DFT results

Calculations on a (0 0 1)-oriented orthorhombic BaAu3Sb surface (Cmcm, #63) with r²SCAN yield a workfunction of 3.52 eV.
With r2SCAN+rVV10, we obtain for a (-1 1 1)-oriented triclinic Ag2I3Br surface (P-1, #2) an E_surf of 0.25 J m⁻².
With r²SCAN, we obtain for beta-lithium metagallate a G-modulus of 50 GPa and a Young modulus of 129 GPa.
With rev-vdW-DF2, we obtain for rocksalt lanthanum monoantimonide a volume per atom of 34.4 Å3/atom. Measurements on it find a volume of 34.35 Å³/atom (diffraction).
Calculations on orthorhombic Rb2Mn3S4 (Ibam, #72) with r²SCAN yield a highest magnetic moment on any atom of 4.10 Bohr magnetons, a magnetisation μ0M of 0.00 T and a lowest energy among non-FM spin configurations, referenced to FM of -298 meV per magnetic atom.
With r²SCAN, we obtain for orthorhombic FeAlGe (Fddd, #70) an enthalpy of formation of -0.03 eV per atom.
Calculations on YAB (yttrium aluminium borate) with diffusion Monte Carlo on cohesion (with LDA's fixed nodes) yield a DMC cohesive energy of 6.75 eV per atom.
With r2SCAN+U+rVV10, we obtain for monoclinic MgCo4(TeO3)4Br2 (C2/c, #15) a K0 of 45 GPa.